AgCuAl2Te4 (I-4)
functional: SG4
volume: 28 Å³ per atom

BaAl2HfO6 (R-3)
functional: DFT-PBEsol
electron effective mass: 0.55 electron masses

BaPb (No. 194)
functional: MACE-MPA-0 (machine-learned potential)
formation energy: -0.4 eV per atom
lab value: BaPb (Cmcm): formation enthalpy -150 kJ/mol

Ti$_{2}$Au$_{4}$Cd$_{3}$ (No. 164)
functional: DFT (LDA)
calculated band gap: 0.0 eV

Au$_{2}$GeSe$_{3}$ (No. 36), under biaxial strain of +0.75% in the (100) plane
functional: r²SCAN+D3(BJ)
longest distance from Au to its first shell of neighbours: 2.442 Å
strain normal to the (100) plane: -1.201 %

BiS$_{2}$ (bismuth disulfide) (No. 12)
functional: evGW0@r²SCAN
calculated band gap: 1.6 eV
lab value: band gap 1.1 eV (monoclinic high-pressure phase, powder, UV-Vis-NIR spectroscopy)

R-Nb2O5 (C2/m)
functional: rev-vdW-DF2
electron effective mass: 0.64 electron masses
lab value: Nb2O5 (phase not stated): electron mass 3 m_e (density-of-states)

CoPd$_{3}$Ni$_{4}$ (No. 139)
functional: WC
density of states within about 0.2 eV of the Fermi level: 1.358 states/eV per atom
spin polarisation near the Fermi level: -75.18 %
largest spin moment on one atom: 1.876 μB